Simulation summary

| Formula | Space group | System | Theory | Remark | Electron affinity [eV] | observed |
|---|---|---|---|---|---|---|
| Al2TeSe | - | freestanding sheet | DFT-r2SCAN | doubtful | 3.63 | - |
| WTe2 | - | freestanding sheet | DFT-PBEsol | - | 3.54 | - |
| Ga2AlP3(010) slab | Imm2 | 17.5 Å film | MS2 | - | 4.38 | - |
| WS2 | P63/mmc | freestanding sheet, 1 layer | optB88-vdW | - | 4.00 | WS2 (R3m): electron affinity = 3.62 eV (film, 1 layer, inverse photoemission with UPS) |
| AlInGa4P4As2(010) slab | Cm | 11.9 Å film | DFT-PBEsol | - | 4.45 | - |
| GeSiO4(001) slab | P21 | 21.1 Å film | DFT-PBE | - | 5.15 | - |
| SrCd2As2(0001) slab | P-3m1 | 14.7 Å film | HSEsol | - | 3.60 | - |
| BiSbTe3 | - | neutral Te vacancy (next to 2 Bi and 1 Sb) in a sheet, 20-atom cell | DFT-PBEsol | doubtful | 4.34 | - |
| WMoO6 | Pm | freestanding sheet, 1 layer | HSE06@PBE | doubtful | 7.18 | - |
| vacancy-ordered double perovskite Rb2PdCl6(111) slab | - | 17.1 Å film | DFT-PBEsol | - | 5.39 | - |
| BiSb3Te4Se2 | - | freestanding sheet | HSE06@PBE | doubtful | 4.09 | - |
| TiO2-II | Pbcn | (100) surface, 4.6 Å film | revPBE | - | 4.66 | TiO2 (rutile, P42/mnm): electron affinity = 3.9 eV (approximate) |
| AlOCl | Pmmn | freestanding sheet, 2 layers | rev-vdW-DF2 | - | 2.27 | - |
| ThGeO4 | I41/a | (001) surface, 11.5 Å film | DFT-r2SCAN | - | 2.51 | - |
| β-Si3N4(0001) slab | P63/m | 7.3 Å film | r²SCAN+D4 | - | 3.64 | Si3N4 (amorphous): electron affinity = 2 eV |
| ScGaN2(10-10) slab | R-3m | 4.5 Å film | DFT-r2SCAN | - | 2.79 | - |
| Cd2HgCl6 | C2/m | freestanding sheet, 1 layer | HSE06@PBE | - | 4.44 | - |
| Mg5Se2Te3 | C2/m | (100) surface, 18.3 Å film | PBEsol+D3 | - | 3.99 | - |
| CdZnTe2(11-20) slab | P3m1 | 9.0 Å film | DFT-HSE06 | - | 3.40 | - |
| Na3AsS4(001) slab | P-421c | 10.8 Å film | DFT-PBEsol | - | 4.18 | - |
| GeS2 | P42/nmc | freestanding sheet, 1 layer | DFT-r2SCAN | - | 4.01 | - |
| perovskite CaRuO3(100) slab | - | 5.5 Å film | DFT-r2SCAN | - | 4.30 | - |
| GaP | - | (11-20)-oriented film, about 8 Å thick, with Sb for the outermost P | PBE+D3 | - | 3.49 | - |
| In3P2Sb(11-20) slab | P3m1 | 6.5 Å film | revPBE | - | 4.28 | - |